With DFT-PBEsol, we obtain for a (010) film of FeCo5 (about 10 Å thick) a unit cell dimension a of 3.470 Å, a b lattice parameter of 3.471 Å, an avg. NN distance rNN of 2.431 Å and a vertical distance between the top and bottom atoms of 8.670 Å.
Calculations on the point defect Se_As (site 2 of 2) in monoclinic As2Ga7PSb4 (Cm, monoclinic) (1 out of 6) with DFT-r2SCAN yield a unit cell dimension a of 7.272 Å, a b lattice parameter of 4.210 Å, a c of 23.97 Å, an avg. dopant–NN distance (4 neighbors) of 2.624 Å and a relative change in mean atomic volume of 0.944 %.
With DFT-r2SCAN, we obtain for tetragonal Bi2Cs2Lu2S (I4/mmm, tetragonal) a unit cell dimension a of 5.171 Å and a c of 19.84 Å.
With DFT-r2SCAN, we obtain for tetragonal O6RuSr2Ti (P4/mmm, tetragonal) a unit cell dimension a of 5.567 Å, a c of 3.857 Å, a density of 5.837 g/cc, an avg. NN distance rNN of 2.102 Å and a Ru–neighbour distance averaged over the 6 closest atoms of 1.969 Å.
Calculations on tetragonal CoRh4 (I4/m, tetragonal) with DFT-r2SCAN yield a unit cell dimension a of 5.932 Å, a c of 3.789 Å, a density of 11.72 g/cc, an avg. NN distance rNN of 2.630 Å and a Co–neighbour distance averaged over the 12 closest atoms of 2.655 Å.
Calculations on the point defect Ga_As in hexagonal AsCa3P2 (P-62m, hexagonal) (1 out of 6) with DFT-r2SCAN yield a unit cell dimension a of 7.724 Å, a c of 5.821 Å, an average distance from the impurity site to its closest neighbour of 2.426 Å and a relative change in mean atomic volume of 0.631 %.
Calculations on tetragonal LiNi2P2 (I4/mmm, tetragonal) with DFT-r2SCAN yield a unit cell dimension a of 3.736 Å and a c of 9.130 Å. When LiNi2P2 (I4/mmm) is measured, a = 3.764, c = 9.202 Å (diffraction).
Calculations on the point defect Bi_Hf in orthorhombic HfTe5 (Cmcm, orthorhombic) (1 out of 6) with r2SCAN+rVV10 yield a unit cell dimension a of 4.027 Å, a b lattice parameter of 14.93 Å, a c of 13.74 Å, an avg. dopant–NN distance (8 neighbors) of 3.175 Å and a relative change in mean atomic volume of 2.640 %.
Calculations on O substituting for C in Ti3AuC (Pm-3m) (1 in 8) with DFT-r2SCAN yield a unit cell dimension a of 4.157 Å, an avg. dopant–NN distance (6 neighbors) of 2.103 Å and a relative change in mean atomic volume of -0.451 %.
Calculations on the point defect W_V in hexagonal B2V (x_W = 12.5%) with DFT-r2SCAN yield a unit cell dimension a of 3.000 Å, a c of 3.043 Å, an avg. dopant–NN distance (12 neighbors) of 2.332 Å and a relative change in mean atomic volume of 1.723 %.
With DFT-r2SCAN, we obtain for famatinite-type Cu3SbSe4 a unit cell dimension a of 5.661 Å and a c of 11.31 Å. As measured, it has a = 5.654 Å.
Calculations on the point defect Nb_Hf in orthorhombic ordered Hf0.5Zr0.5N (Pmmn, orthorhombic) (1 out of 8) with DFT-r2SCAN yield a unit cell dimension a of 3.156 Å, a b lattice parameter of 5.457 Å, a c of 5.468 Å, an avg. dopant–NN distance (6 neighbors) of 2.246 Å and a relative change in mean atomic volume of -0.566 %.
With DFT-PBEsol, we obtain for the point defect Zn_Ni in tetragonal GaNiZr4 (I422, tetragonal) (1 out of 4) a unit cell dimension a of 6.714 Å, a c of 5.021 Å, an avg. dopant–NN distance (10 neighbors) of 2.798 Å and a relative change in mean atomic volume of 1.107 %.
Calculations on monoclinic ordered Cd0.125Zn0.875Se0.125Te0.875 (Pm, monoclinic) with DFT-r2SCAN yield a unit cell dimension a of 7.485 Å, a b lattice parameter of 4.320 Å and a c of 14.37 Å.
Calculations on TiCoNiZn (I-4m2) with DFT-r2SCAN yield a unit cell dimension a of 3.888 Å and a c of 6.377 Å.
With DFT-PBEsol, we obtain for the point defect Cu_Zn in orthorhombic NY3Zn (Pnma, orthorhombic) (1 out of 8) a unit cell dimension a of 6.688 Å, a b lattice parameter of 9.339 Å, a c of 6.584 Å, an avg. dopant–NN distance (5 neighbors) of 2.895 Å and a relative change in mean atomic volume of -0.293 %.
Calculations on rhombohedral HgK2P2Rb2 (R-3m, rhombohedral) with DFT-r2SCAN yield a unit cell dimension a of 5.734 Å and a c of 28.07 Å.
Calculations on the point defect Ta_Sc (14-fold site) in tetragonal CoCu2Sc3 (P4/mmm, tetragonal) (1 out of 12) with DFT-PBEsol yield a unit cell dimension a of 3.146 Å, a c of 9.566 Å, an avg. dopant–NN distance (14 neighbors) of 2.835 Å and a relative change in mean atomic volume of -0.517 %.
Calculations on a slab cut parallel to the (111) plane of AuGa2 (~10 Å thick) with DFT-PBEsol yield a unit cell dimension a of 4.314 Å and an avg. NN distance rNN of 2.622 Å.
With DFT-r2SCAN, we obtain for Li3BiO4 (P2/c) a unit cell dimension a of 5.186 Å, a b lattice parameter of 6.269 Å, a c of 5.277 Å and a lattice angle β of the conventional cell of 107.8 °.
Calculations on Ni4Zn (R-3m) with DFT-r2SCAN yield a unit cell dimension a of 2.503 Å, a c of 30.28 Å, a density of 9.099 g/cc, an avg. NN distance rNN of 2.463 Å and a smallest interatomic separation of 2.450 Å.
With r2SCAN+D3(BJ), we obtain for Ge substituting for In (site 4 of 4) in In4Se3S (Pmm2) (1 in 16) a unit cell dimension a of 3.984 Å, a b lattice parameter of 16.69 Å, a c of 6.907 Å, an avg. dopant–NN distance (4 neighbors) of 2.577 Å and a relative change in mean atomic volume of -0.397 %.
Calculations on the point defect Zn_Al (next to 6 Al, 2 Co, 2 Ir and 4 Ni) in orthorhombic Al6CoIrNi4 (Fmm2, orthorhombic) (1 out of 12) with DFT-r2SCAN yield a unit cell dimension a of 5.686 Å, a b lattice parameter of 5.685 Å, a c of 17.83 Å, an avg. dopant–NN distance (14 neighbors) of 2.683 Å and a relative change in mean atomic volume of -0.033 %.
Calculations on trigonal BiBr6HgRb (P312, trigonal) with DFT-r2SCAN yield a unit cell dimension a of 7.377 Å, a c of 7.500 Å, a density of 4.578 g/cc, an avg. NN distance rNN of 2.908 Å and a smallest interatomic separation of 2.833 Å.
With DFT-r2SCAN, we obtain for the point defect As_P (site 3 of 4) in orthorhombic ordered In0.125Ga0.875P (Amm2, orthorhombic) (1 out of 16) a unit cell dimension a of 7.815 Å, a b lattice parameter of 7.813 Å, a c of 11.03 Å, an avg. dopant–NN distance (4 neighbors) of 2.434 Å and a relative change in mean atomic volume of 0.723 %.
Calculations on the point defect Br_N in rhombohedral Al6C3N2 (R-3m, rhombohedral) (1 out of 8) with DFT-r2SCAN yield a unit cell dimension a of 3.301 Å, a c of 40.76 Å and a relative change in mean atomic volume of 4.040 %.
Calculations on In substituting for Cd (site 7 of 8) in Cd8SSe7 (P3m1) (1 in 24) with DFT-r2SCAN yield a unit cell dimension a of 4.329 Å, a c of 28.25 Å, an avg. dopant–NN distance (4 neighbors) of 2.625 Å and a relative change in mean atomic volume of 0.857 %.
With DFT-r2SCAN, we obtain for paraelectric PS3Sn a unit cell dimension a of 6.572 Å, a b lattice parameter of 7.650 Å and a c of 11.52 Å.
Calculations on monoclinic Ag6Mg5Pb (C2/m, monoclinic) with DFT-r2SCAN (remark: doubtful: the k-mesh, or the interpolation on it, may be too coarse) yield a unit cell dimension a of 8.388 Å, a b lattice parameter of 13.93 Å and a c of 4.642 Å.
With DFT-r2SCAN, we obtain for Zn substituting for Pd in Pt2PdNi6 (P42/mnm) (1 in 4) a unit cell dimension a of 7.701 Å, a c of 3.699 Å, an avg. dopant–NN distance (12 neighbors) of 2.611 Å and a relative change in mean atomic volume of -0.574 %.
With DFT-r2SCAN, we obtain for the point defect Al_Co in monoclinic CoNiZr2 (P21/m, monoclinic) (x_Al = 12.5%) a unit cell dimension a of 5.219 Å, a b lattice parameter of 4.060 Å, a c of 6.502 Å, an avg. dopant–NN distance (9 neighbors) of 2.760 Å and a relative change in mean atomic volume of 1.545 %.
Calculations on tetragonal CdO (I4/mcm, tetragonal) with DFT-r2SCAN yield a unit cell dimension a of 7.648 Å and a c of 4.697 Å.